{"compound": "orthorhombic InS", "space_group": "Pnnm", "method": "DFT-PBEsol", "lattice constant a [Å]": 4.373, "unit cell dimension b [Å]": 10.68, "c-axis lattice parameter [Å]": 3.951, "experiment": "a = 4.443, b = 10.642, c = 3.94 Å (diffraction, on the paper's own axes)"}
{"compound": "Br5KTl4", "space_group": "Immm, orthorhombic", "system": "Cl replacing Br (site 1 of 3), site fraction 1/15", "method": "DFT-r2SCAN", "lattice constant a [Å]": 4.696, "unit cell dimension b [Å]": 6.648, "c-axis lattice parameter [Å]": 23.57, "average distance from the dopant site to its 6 nearest neighbors [Å]": 3.245, "volume change per atom [%]": -0.726}
{"compound": "In2SnGeTe4", "space_group": "P2/m", "system": "Bi substituting for Te (next to 2 Ge, 3 In and 1 Sn), 4.17% Bi", "method": "DFT-r2SCAN", "lattice constant a [Å]": 7.590, "unit cell dimension b [Å]": 4.382, "c-axis lattice parameter [Å]": 7.602, "average distance from the dopant site to its 6 nearest neighbors [Å]": 3.094, "volume change per atom [%]": -0.052}
{"compound": "In3Ir2Sc3", "space_group": "P-62m, hexagonal", "method": "DFT-r2SCAN", "lattice constant a [Å]": 7.451, "c-axis lattice parameter [Å]": 3.291, "mass density [g/cm^3]": 9.064, "nearest-neighbor distance averaged over all atoms [Å]": 2.826, "shortest interatomic distance [Å]": 2.769}
{"compound": "Ir2Si", "space_group": "Pnma", "system": "Zn substituting for Si, 1 in 8", "method": "DFT-r2SCAN", "lattice constant a [Å]": 5.272, "unit cell dimension b [Å]": 3.998, "c-axis lattice parameter [Å]": 7.675, "average distance from the dopant site to its 7 nearest neighbors [Å]": 2.548, "volume change per atom [%]": 0.251}
{"compound": "IrNpSn", "space_group": "P-62m, hexagonal", "method": "DFT-PBEsol", "lattice constant a [Å]": 7.295, "c-axis lattice parameter [Å]": 3.979}
{"compound": "HfCuSiAs", "space_group": "P4/nmm", "method": "DFT-r2SCAN", "lattice constant a [Å]": 3.622, "c-axis lattice parameter [Å]": 9.676, "mass density [g/cm^3]": 9.028, "nearest-neighbor distance averaged over all atoms [Å]": 2.579, "shortest interatomic distance [Å]": 2.505, "experiment": "a = 3.634, c = 9.601 Å"}
{"compound": "Fe3NiTa2", "space_group": "R-3m, rhombohedral", "system": "Sn replacing Ta, site fraction 1/8", "method": "DFT-PBEsol", "lattice constant a [Å]": 4.708, "c-axis lattice parameter [Å]": 11.81, "average distance from the dopant site to its 16 nearest neighbors [Å]": 2.837, "volume change per atom [%]": 0.877}
{"compound": "AlRu5Ti4", "space_group": "P4/mmm, tetragonal", "system": "Hf replacing Ti (14-fold site), dopant: Hf, 25%", "method": "DFT-r2SCAN", "lattice constant a [Å]": 3.093, "c-axis lattice parameter [Å]": 15.37, "average distance from the dopant site to its 14 nearest neighbors [Å]": 2.901, "volume change per atom [%]": 3.536}
{"compound": "4H-Ge", "system": "substitutional Ni impurity (site 2 of 2), site fraction 1/32", "method": "DFT-r2SCAN", "lattice constant a [Å]": 3.997, "c-axis lattice parameter [Å]": 13.04, "average distance from the dopant site to its 4 nearest neighbors [Å]": 2.285, "volume change per atom [%]": -1.110}
{"compound": "TaMoSiC3", "space_group": "P3m1", "system": "B substituting for C (next to 3 Mo and 1 Ta), 1 in 12", "method": "DFT-r2SCAN", "lattice constant a [Å]": 3.194, "c-axis lattice parameter [Å]": 8.473, "average distance from the dopant site to its 4 nearest neighbors [Å]": 2.133, "volume change per atom [%]": 0.694}
{"compound": "Se8TaW3", "space_group": "P-6m2, hexagonal", "method": "rev-vdW-DF2", "lattice constant a [Å]": 3.339, "c-axis lattice parameter [Å]": 26.04}
{"compound": "BaMo3Se3", "space_group": "P63/m", "method": "DFT-r2SCAN", "lattice constant a [Å]": 9.037, "c-axis lattice parameter [Å]": 4.498, "mass density [g/cm^3]": 6.913, "nearest-neighbor distance averaged over all atoms [Å]": 2.759, "shortest interatomic distance [Å]": 2.632, "experiment": "a = 9.07, c = 4.31 Å"}
{"compound": "Ag2GeHgS2Se2", "space_group": "Fmm2, orthorhombic", "method": "DFT-r2SCAN", "lattice constant a [Å]": 8.065, "unit cell dimension b [Å]": 8.300, "c-axis lattice parameter [Å]": 11.87}
{"compound": "MoS8VW2", "space_group": "Imm2, orthorhombic", "method": "r2SCAN+D3(BJ)", "lattice constant a [Å]": 3.169, "unit cell dimension b [Å]": 24.33, "c-axis lattice parameter [Å]": 5.496}
{"compound": "La4SbSi2", "space_group": "I-42d, tetragonal", "system": "Ga replacing Si, site fraction 1/8", "method": "DFT-r2SCAN", "lattice constant a [Å]": 9.508, "c-axis lattice parameter [Å]": 9.443, "average distance from the dopant site to its 8 nearest neighbors [Å]": 3.287, "volume change per atom [%]": 0.357}
{"compound": "Ge3MoNi2", "space_group": "Pmc21, orthorhombic", "system": "Al replacing Ge (next to 4 Mo and 2 Ni), site fraction 1/12", "method": "DFT-r2SCAN", "lattice constant a [Å]": 3.548, "unit cell dimension b [Å]": 8.878, "c-axis lattice parameter [Å]": 5.345, "average distance from the dopant site to its 6 nearest neighbors [Å]": 2.524, "volume change per atom [%]": -0.013}
{"compound": "InPd2Pu2", "space_group": "P4/mbm, tetragonal", "method": "DFT-PBEsol", "remark": "not the ground state", "lattice constant a [Å]": 7.430, "c-axis lattice parameter [Å]": 3.910, "mass density [g/cm^3]": 12.55, "nearest-neighbor distance averaged over all atoms [Å]": 2.821, "shortest interatomic distance [Å]": 2.750}
{"compound": "AuCl2Cs4H", "space_group": "P2/m, monoclinic", "system": "S replacing Cl (site 1 of 2), site fraction 1/8", "method": "DFT-r2SCAN", "lattice constant a [Å]": 8.589, "unit cell dimension b [Å]": 4.942, "c-axis lattice parameter [Å]": 8.521, "average distance from the dopant site to its 6 nearest neighbors [Å]": 3.595, "volume change per atom [%]": 0.356}
{"compound": "As2Ge2Te5", "space_group": "P-3m1, trigonal", "system": "Be replacing As, site fraction 1/8", "method": "r2SCAN+rVV10", "lattice constant a [Å]": 4.078, "c-axis lattice parameter [Å]": 16.97, "average distance from the dopant site to its 6 nearest neighbors [Å]": 3.030, "volume change per atom [%]": -1.169}
{"compound": "alpha-SnF2", "space_group": "C2/c", "method": "DFT-PBEsol", "lattice constant a [Å]": 12.82, "unit cell dimension b [Å]": 4.966, "c-axis lattice parameter [Å]": 13.86, "experiment": "a = 13.353, b = 4.907, c = 13.786 Å (diffraction, on the paper's own axes)"}
{"compound": "HfP6Zr5", "space_group": "C2/m, monoclinic", "system": "Ta replacing Zr (site 3 of 3), site fraction 1/15", "method": "DFT-r2SCAN", "lattice constant a [Å]": 6.443, "unit cell dimension b [Å]": 11.16, "c-axis lattice parameter [Å]": 6.473, "average distance from the dopant site to its 6 nearest neighbors [Å]": 2.584, "volume change per atom [%]": -0.810}
{"compound": "orthorhombic MgN2Si", "system": "Se replacing N (site 2 of 2), dopant: Se, 12.5%", "method": "DFT-HSE06", "lattice constant a [Å]": 5.492, "unit cell dimension b [Å]": 6.705, "c-axis lattice parameter [Å]": 5.149, "volume change per atom [%]": 12.06}
{"compound": "Cl2FHSr2", "space_group": "P-4m2, tetragonal", "system": "I replacing Cl, site fraction 1/16", "method": "DFT-HSE06", "lattice constant a [Å]": 4.151, "c-axis lattice parameter [Å]": 7.054, "average distance from the dopant site to its 9 nearest neighbors [Å]": 3.305, "volume change per atom [%]": 2.066}
{"compound": "AuCa3Pd2", "system": "(110)-oriented film, thickness t ≈ 7 Å", "method": "DFT-PBEsol", "lattice constant a [Å]": 4.942, "unit cell dimension b [Å]": 10.56, "nearest-neighbor distance averaged over all atoms [Å]": 2.940, "height difference Δz between the highest and lowest atoms [Å]": 5.069}
{"compound": "PdS", "space_group": "P42/mmc, tetragonal", "system": "Se replacing S, dopant: Se, 2.78%", "method": "DFT-r2SCAN", "lattice constant a [Å]": 3.503, "c-axis lattice parameter [Å]": 6.176, "average distance from the dopant site to its 4 nearest neighbors [Å]": 2.408, "volume change per atom [%]": 0.471}
{"compound": "TiTaGe", "space_group": "I4/mmm", "method": "DFT-r2SCAN", "lattice constant a [Å]": 3.793, "c-axis lattice parameter [Å]": 14.20}
{"compound": "ordered Hg0.6Zn0.4Te", "space_group": "F222, orthorhombic", "system": "Al replacing Zn, site fraction 1/6", "method": "DFT-r2SCAN", "lattice constant a [Å]": 6.379, "unit cell dimension b [Å]": 6.372, "c-axis lattice parameter [Å]": 32.50, "average distance from the dopant site to its 4 nearest neighbors [Å]": 2.668, "volume change per atom [%]": 1.455}
{"compound": "TaWSSe3", "space_group": "P3m1", "system": "Bi substituting for W (next to 6 Se), 1 in 6", "method": "r2SCAN+D3(BJ)", "lattice constant a [Å]": 3.407, "c-axis lattice parameter [Å]": 25.53, "average distance from the dopant site to its 6 nearest neighbors [Å]": 2.816, "volume change per atom [%]": 3.665}
{"compound": "AcLi2NaP2", "space_group": "P-3m1, trigonal", "method": "DFT-r2SCAN", "lattice constant a [Å]": 4.407, "c-axis lattice parameter [Å]": 7.252}
{"compound": "CdZn4O5", "space_group": "I-4", "method": "DFT-HSE06", "lattice constant a [Å]": 7.363, "c-axis lattice parameter [Å]": 4.681, "mass density [g/cm^3]": 5.941, "nearest-neighbor distance averaged over all atoms [Å]": 2.000, "shortest interatomic distance [Å]": 1.979}
{"compound": "Ca4Zn2Al", "space_group": "R-3m", "system": "Si substituting for Al, 1 in 4", "method": "DFT-r2SCAN", "lattice constant a [Å]": 5.152, "c-axis lattice parameter [Å]": 25.48, "average distance from the dopant site to its 14 nearest neighbors [Å]": 3.353, "volume change per atom [%]": -0.534}